compound & space group & system & theory & result & measured \\
\hline
c-Hf$_{3}$N$_{4}$ & - & -1.5% equibiaxial strain in (110) & HSE06 & calculated direct band gap 1.901 eV; total energy per atom referenced to zero strain 7.112 meV/atom; average in-plane stress (tensile positive) -7.295 GPa & unstrained Hf3N4 (I-43d): band gap = 2.05 eV (soft X-ray absorption and emission spectroscopy) \\
AlIn5Sb6 & P31m & - & HSE06 & calculated direct band gap 0.581 eV & - \\
ScHI$_{2}$ & R3m, no. 160 & [1-100], [0001] shear strain component = +1.5% & HSE06+D3 & calculated direct band gap 3.329 eV; directionally averaged hole effective mass (harmonic mean) 0.885 m0; total energy per atom referenced to zero strain 0.063 meV/atom; shear stress τ 0.056 GPa & - \\
RbCaClBr$_{2}$ & Cmcm, no. 63 & constrained to the KCaClBr$_{2}$ lattice & PBE0 & calculated direct band gap 6.897 eV & - \\
alpha-Ga$_{2}$O$_{3}$ & R-3c, no. 167 & - & PBEsol & calculated direct band gap 2.926 eV & smallest direct gap = 5.32 eV (corundum) \\
C$_{20}$H$_{12}$Cl$_{2}$N$_{4}$O$_{4}$ & Cc, no. 9 & - & HSE06+D3(BJ) & calculated direct band gap 2.382 eV & - \\
Ga$_{2}$Al$_{3}$AsSb$_{4}$ & Cm, no. 8 & +2% uniaxial deformation along [010] & PBEsol & calculated direct band gap 0.336 eV & - \\
Be$_{3}$Pb$_{4}$S$_{3}$Se$_{4}$ & R3m, no. 160 & - & r2SCAN & calculated direct band gap 1.480 eV & - \\
C$_{6}$H$_{14}$N$_{4}$O$_{4}$S$_{2}$ & P-1, no. 2 & under 1 GPa pressure & HSE06+D3 & calculated direct band gap 3.695 eV & - \\
C$_{14}$H$_{24}$Pb$_{2}$ & C2/m, no. 12 & - & evGW0@r²SCAN & calculated direct band gap 7.120 eV & - \\
Ge$_{2}$SeTe & Pmn2$_{1}$, no. 31 & +2.4% equibiaxial strain in (010) & evGW0@r²SCAN & calculated direct band gap 1.179 eV & - \\
C$_{6}$N$_{4}$ & Pm-3m, no. 221 & - & HSE06+D3(BJ) & calculated direct band gap 4.667 eV; Hill-averaged shear modulus G$_{H}$ 366.7 GPa; Young's modulus (Voigt–Reuss–Hill average) 850.3 GPa; total-energy difference E − E_P21/c -376.9 meV/atom; ν$_{H}$ 0.159; polycrystalline longitudinal sound velocity 16.46 km/s & - \\
C$_{14}$H$_{6}$Br$_{2}$O$_{2}$ & P-1, no. 2 & under 6 GPa pressure & r²SCANh & calculated direct band gap 1.642 eV & - \\
Lu$_{3}$O$_{4}$I & P4/mmm, no. 123 & constrained to the Lu$_{3}$O$_{4}$At lattice & LDA & calculated direct band gap 1.531 eV & - \\
BaPdCl$_{6}$ & R-3m, no. 166 & - & HSE06+D3 & calculated direct band gap 1.936 eV & - \\
AsNi$_{2}$GaO$_{6}$ & R3, no. 146 & constrained to the SbNi$_{2}$GaO$_{6}$ lattice & HSE06 & calculated direct band gap 2.610 eV; maximum atom-resolved spin moment 1.745 μB & - \\